Calculated properties

Compound & Space group & Theory & Result & observed \\
\hline
lithium orthoantimonate (Li₃SbO₄) & P2/c, no. 13 & Boltzmann equation in r²SCAN & off-diagonal share of the lattice thermal conductivity at 300 K from r2SCAN Boltzmann transport 11.54 %; max/min LTC anisotropy at 300 K (DFT-r2SCAN + BTE) 1.38; minimum over directions of the lattice thermal conductivity κ_l at 300 K from r2SCAN Boltzmann transport 3.84 W m⁻¹ K⁻¹; average relative linewidth ⟨Γ/ω⟩ at 300 K from the r2SCAN phonon Boltzmann equation 3.99 %; avg. lattice thermal conductivity (LTC) at 300 K with the r2SCAN meta-GGA 4.45 W m⁻¹ K⁻¹ & - \\
As₄GePbZn₂ & I4̄, no. 82 & Boltzmann equation in r²SCAN & off-diagonal share of the lattice thermal conductivity at 300 K from r2SCAN Boltzmann transport 0.89 %; average relative linewidth ⟨Γ/ω⟩ at 300 K from the r2SCAN phonon Boltzmann equation 1.05 % & - \\
Ca2CdSe3 & Cc & Boltzmann equation in r²SCAN+rVV10 & off-diagonal share of the lattice thermal conductivity at 300 K from r2SCAN Boltzmann transport 9.43 %; ratio of the largest to the smallest principal lattice thermal conductivity at 300 K in r2SCAN with van der Waals interactions 1.22; κ_lat along the lowest-conductivity axis (T = 300 K, r2SCAN+rVV10) 1.56 W m⁻¹ K⁻¹; average frequency-normalised phonon broadening at 300 K from r2SCAN including dispersion interactions 2.4 %; directionally averaged lattice thermal conductivity κ_L at 300 K from the r2SCAN phonon BTE 1.75 W m⁻¹ K⁻¹ & - \\
AsBePSn & Cc, no. 9 & Boltzmann equation in r²SCAN & off-diagonal share of the lattice thermal conductivity at 300 K from r2SCAN Boltzmann transport 0.11 %; max/min LTC anisotropy at 300 K (DFT-r2SCAN + BTE) 1.11; minimum over directions of the lattice thermal conductivity κ_l at 300 K from r2SCAN Boltzmann transport 26.40 W m⁻¹ K⁻¹; average relative linewidth ⟨Γ/ω⟩ at 300 K from the r2SCAN phonon Boltzmann equation 0.40 %; avg. lattice thermal conductivity (LTC) at 300 K with the r2SCAN meta-GGA 28.0 W m⁻¹ K⁻¹ & - \\
chalcopyrite silver indium ditelluride & - & Boltzmann equation in r²SCAN & off-diagonal share of the lattice thermal conductivity at 300 K from r2SCAN Boltzmann transport 4.52 %; max/min LTC anisotropy at 300 K (DFT-r2SCAN + BTE) 1.10; minimum over directions of the lattice thermal conductivity κ_l at 300 K from r2SCAN Boltzmann transport 1.83 W m⁻¹ K⁻¹; average relative linewidth ⟨Γ/ω⟩ at 300 K from the r2SCAN phonon Boltzmann equation 5.26 %; directionally averaged lattice thermal conductivity κ_L at 300 K from the r2SCAN phonon BTE 1.89 W m⁻¹ K⁻¹; direction-averaged κ_L (r2SCAN, 300 K, 20 nm grains) 0.569 W m⁻¹ K⁻¹ & thermal conductivity = 1.57 W/(m K) (polycrystal, 295 K, less the electrons' part, laser flash) \\
O₁₃Pb₄RhSb₃ & R3m, no. 160 & Boltzmann equation in r²SCAN & off-diagonal share of the lattice thermal conductivity at 300 K from r2SCAN Boltzmann transport 32.67 %; max/min LTC anisotropy at 300 K (DFT-r2SCAN + BTE) 1.03; minimum over directions of the lattice thermal conductivity κ_l at 300 K from r2SCAN Boltzmann transport 1.45 W m⁻¹ K⁻¹; average relative linewidth ⟨Γ/ω⟩ at 300 K from the r2SCAN phonon Boltzmann equation 3.62 %; avg. lattice thermal conductivity (LTC) at 300 K with the r2SCAN meta-GGA 1.48 W m⁻¹ K⁻¹ & - \\
half-Heusler PtSnTi & - & Boltzmann equation in r²SCAN & off-diagonal share of the lattice thermal conductivity at 300 K from r2SCAN Boltzmann transport 0.42 %; max/min LTC anisotropy at 300 K (DFT-r2SCAN + BTE) 1.00; lowest directional κ_L at 300 K (r2SCAN) 18.6 W m⁻¹ K⁻¹; average relative linewidth ⟨Γ/ω⟩ at 300 K from the r2SCAN phonon Boltzmann equation 0.55 %; directionally averaged lattice thermal conductivity κ_L at 300 K from the r2SCAN phonon BTE 18.57 W m⁻¹ K⁻¹ & - \\
AgGa3As2Te2 & P-4m2 & Boltzmann equation in r²SCAN+rVV10 & off-diagonal share of the lattice thermal conductivity at 300 K from r2SCAN Boltzmann transport 3.92 %; max/min LTC anisotropy at 300 K (DFT-r2SCAN + BTE) 3.31; minimum over directions of the lattice thermal conductivity κ_l at 300 K from r2SCAN Boltzmann transport 0.96 W m⁻¹ K⁻¹; average relative linewidth ⟨Γ/ω⟩ at 300 K from the r2SCAN phonon Boltzmann equation 2.49 %; r²SCAN+rVV10 κ_l,avg at T = 300 K 2.43 W m⁻¹ K⁻¹ & - \\
lanthanum diselenide (LaSe₂) & P2₁/c, no. 14 & Boltzmann equation in r²SCAN & off-diagonal share of the lattice thermal conductivity at 300 K from r2SCAN Boltzmann transport 7.32 %; max/min LTC anisotropy at 300 K (DFT-r2SCAN + BTE) 1.17; lowest directional κ_L at 300 K (r2SCAN) 1.99 W m⁻¹ K⁻¹; average relative linewidth ⟨Γ/ω⟩ at 300 K from the r2SCAN phonon Boltzmann equation 1.46 %; directionally averaged lattice thermal conductivity κ_L at 300 K from the r2SCAN phonon BTE 2.21 W m⁻¹ K⁻¹ & - \\
PtAlO4 & I41md & Boltzmann equation in r²SCAN & off-diagonal share of the lattice thermal conductivity at 300 K from r2SCAN Boltzmann transport 0.97 %; average relative linewidth ⟨Γ/ω⟩ at 300 K from the r2SCAN phonon Boltzmann equation 0.57 % & - \\
BaBi2O6 & P-31m & Boltzmann equation in r²SCAN+rVV10 & off-diagonal share of the lattice thermal conductivity at 300 K from r2SCAN Boltzmann transport 3.61 %; max/min LTC anisotropy at 300 K (DFT-r2SCAN + BTE) 1.75; minimum over directions of the lattice thermal conductivity κ_l at 300 K from r2SCAN Boltzmann transport 2.80 W m⁻¹ K⁻¹; average relative linewidth ⟨Γ/ω⟩ at 300 K from the r2SCAN phonon Boltzmann equation 1.58 %; directionally averaged lattice thermal conductivity κ_L at 300 K from the r2SCAN phonon BTE 4.19 W m⁻¹ K⁻¹ & - \\
orthorhombic lanthanum scandium oxide & Pnma, no. 62 & Boltzmann equation in r²SCAN & off-diagonal share of the lattice thermal conductivity at 300 K from r2SCAN Boltzmann transport 8.49 %; max/min LTC anisotropy at 300 K (DFT-r2SCAN + BTE) 1.17; minimum over directions of the lattice thermal conductivity κ_l at 300 K from r2SCAN Boltzmann transport 4.74 W m⁻¹ K⁻¹; mode-averaged phonon linewidth normalized by frequency at 300 K with the r2SCAN meta-GGA 2.6 %; directionally averaged lattice thermal conductivity κ_L at 300 K from the r2SCAN phonon BTE 5.16 W m⁻¹ K⁻¹ & - \\
La2SiO5 & P21/c & Boltzmann equation in r²SCAN & off-diagonal share of the lattice thermal conductivity at 300 K from r2SCAN Boltzmann transport 15.45 %; max/min LTC anisotropy at 300 K (DFT-r2SCAN + BTE) 1.39; minimum over directions of the lattice thermal conductivity κ_l at 300 K from r2SCAN Boltzmann transport 2.63 W m⁻¹ K⁻¹; average relative linewidth ⟨Γ/ω⟩ at 300 K from the r2SCAN phonon Boltzmann equation 2.59 %; avg. lattice thermal conductivity (LTC) at 300 K with the r2SCAN meta-GGA 3.09 W m⁻¹ K⁻¹ & - \\
MgAl2GeN4 & Pmn21 & Boltzmann equation in r²SCAN & off-diagonal share of the lattice thermal conductivity at 300 K from r2SCAN Boltzmann transport 0.26 %; max/min LTC anisotropy at 300 K (DFT-r2SCAN + BTE) 1.07; minimum over directions of the lattice thermal conductivity κ_l at 300 K from r2SCAN Boltzmann transport 84.68 W m⁻¹ K⁻¹; average relative linewidth ⟨Γ/ω⟩ at 300 K from the r2SCAN phonon Boltzmann equation 0.30 %; avg. lattice thermal conductivity (LTC) at 300 K with the r2SCAN meta-GGA 88.53 W m⁻¹ K⁻¹ & - \\
BCs₃S₃ & P2₁/c, no. 14 & Boltzmann equation in r²SCAN & off-diagonal share of the lattice thermal conductivity at 300 K from r2SCAN Boltzmann transport 42.53 %; max/min LTC anisotropy at 300 K (DFT-r2SCAN + BTE) 1.39; minimum over directions of the lattice thermal conductivity κ_l at 300 K from r2SCAN Boltzmann transport 0.28 W m⁻¹ K⁻¹; average relative linewidth ⟨Γ/ω⟩ at 300 K from the r2SCAN phonon Boltzmann equation 7.51 %; avg. lattice thermal conductivity (LTC) at 300 K with the r2SCAN meta-GGA 0.338 W m⁻¹ K⁻¹ & - \\
AuTe₄Y₅ & I4/m, no. 87 & Boltzmann equation in r²SCAN+rVV10 & off-diagonal share of the lattice thermal conductivity at 300 K from r2SCAN Boltzmann transport 2.70 %; average relative linewidth ⟨Γ/ω⟩ at 300 K from the r2SCAN phonon Boltzmann equation 0.96 % & - \\
O₄Y₂ & C2/m, no. 12 & Boltzmann equation in r²SCAN & off-diagonal share of the lattice thermal conductivity at 300 K from r2SCAN Boltzmann transport 1.00 %; κ_L,max/κ_L,min (r2SCAN, 300 K) 1.21; lowest directional κ_L at 300 K (r2SCAN) 15.47 W m⁻¹ K⁻¹; mode-averaged phonon linewidth normalized by frequency at 300 K with the r2SCAN meta-GGA 1.2 %; directionally averaged lattice thermal conductivity κ_L at 300 K from the r2SCAN phonon BTE 17.48 W m⁻¹ K⁻¹ & - \\
Cd₃Se₄Zn & P4̄3m, no. 215 & Boltzmann equation in r²SCAN+rVV10 & off-diagonal share of the lattice thermal conductivity at 300 K from r2SCAN Boltzmann transport 2.62 %; max/min LTC anisotropy at 300 K (DFT-r2SCAN + BTE) 1.00; κ_lat along the lowest-conductivity axis (T = 300 K, r2SCAN+rVV10) 4.99 W m⁻¹ K⁻¹; average relative linewidth ⟨Γ/ω⟩ at 300 K from the r2SCAN phonon Boltzmann equation 2.53 %; directionally averaged lattice thermal conductivity κ_L at 300 K from the r2SCAN phonon BTE 4.99 W m⁻¹ K⁻¹ & - \\
Al₅Bi₃O₁₂ & Ia3̄d, no. 230 & Boltzmann equation in r²SCAN & off-diagonal share of the lattice thermal conductivity at 300 K from r2SCAN Boltzmann transport 50.23 %; max/min LTC anisotropy at 300 K (DFT-r2SCAN + BTE) 1.00; minimum over directions of the lattice thermal conductivity κ_l at 300 K from r2SCAN Boltzmann transport 2.19 W m⁻¹ K⁻¹; mode-averaged phonon linewidth normalized by frequency at 300 K with the r2SCAN meta-GGA 3.6 %; avg. lattice thermal conductivity (LTC) at 300 K with the r2SCAN meta-GGA 2.19 W m⁻¹ K⁻¹ & - \\
chalcopyrite-type LiN₂P & - & Boltzmann equation in r²SCAN & off-diagonal share of the lattice thermal conductivity at 300 K from r2SCAN Boltzmann transport 0.93 %; max/min LTC anisotropy at 300 K (DFT-r2SCAN + BTE) 1.11; minimum over directions of the lattice thermal conductivity κ_l at 300 K from r2SCAN Boltzmann transport 42.30 W m⁻¹ K⁻¹; average relative linewidth ⟨Γ/ω⟩ at 300 K from the r2SCAN phonon Boltzmann equation 0.51 %; directionally averaged lattice thermal conductivity κ_L at 300 K from the r2SCAN phonon BTE 43.82 W m⁻¹ K⁻¹; direction-averaged κ_L (r2SCAN, 300 K, 20 nm grains) 11.74 W m⁻¹ K⁻¹ & - \\
CaLiMgN₃Si & C2/m, no. 12 & Boltzmann equation in r²SCAN & off-diagonal share of the lattice thermal conductivity at 300 K from r2SCAN Boltzmann transport 11.49 %; max/min LTC anisotropy at 300 K (DFT-r2SCAN + BTE) 1.37; minimum over directions of the lattice thermal conductivity κ_l at 300 K from r2SCAN Boltzmann transport 4.56 W m⁻¹ K⁻¹; mode-averaged phonon linewidth normalized by frequency at 300 K with the r2SCAN meta-GGA 2.4 %; avg. lattice thermal conductivity (LTC) at 300 K with the r2SCAN meta-GGA 5.5 W m⁻¹ K⁻¹ & - \\
AgAsGa₂Se₂ & I4̄m2, no. 119 & Boltzmann equation in r²SCAN+rVV10 & off-diagonal share of the lattice thermal conductivity at 300 K from r2SCAN Boltzmann transport 6.48 %; max/min LTC anisotropy at 300 K (DFT-r2SCAN + BTE) 3.14; minimum over directions of the lattice thermal conductivity κ_l at 300 K from r2SCAN Boltzmann transport 0.71 W m⁻¹ K⁻¹; average relative linewidth ⟨Γ/ω⟩ at 300 K from the r2SCAN phonon Boltzmann equation 3.92 %; directionally averaged lattice thermal conductivity κ_L at 300 K from the r2SCAN phonon BTE 1.73 W m⁻¹ K⁻¹; mean phonon thermal conductivity κ_ph at 300 K and 20 nm grain size calculated using r2SCAN with van der Waals corrections 1.09 W m⁻¹ K⁻¹ & - \\
calcium-ferrite-type CaGa2O4 & Pnma & Boltzmann equation in r²SCAN & off-diagonal share of the lattice thermal conductivity at 300 K from r2SCAN Boltzmann transport 8.94 %; max/min LTC anisotropy at 300 K (DFT-r2SCAN + BTE) 1.72; minimum over directions of the lattice thermal conductivity κ_l at 300 K from r2SCAN Boltzmann transport 6.21 W m⁻¹ K⁻¹; average relative linewidth ⟨Γ/ω⟩ at 300 K from the r2SCAN phonon Boltzmann equation 2.15 %; avg. lattice thermal conductivity (LTC) at 300 K with the r2SCAN meta-GGA 7.87 W m⁻¹ K⁻¹ & - \\
pyrochlore Lu₂O₇Ru₂ & - & Boltzmann equation in r²SCAN & off-diagonal share of the lattice thermal conductivity at 300 K from r2SCAN Boltzmann transport 15.00 %; mode-averaged phonon linewidth normalized by frequency at 300 K with the r2SCAN meta-GGA 3.9 % & - \\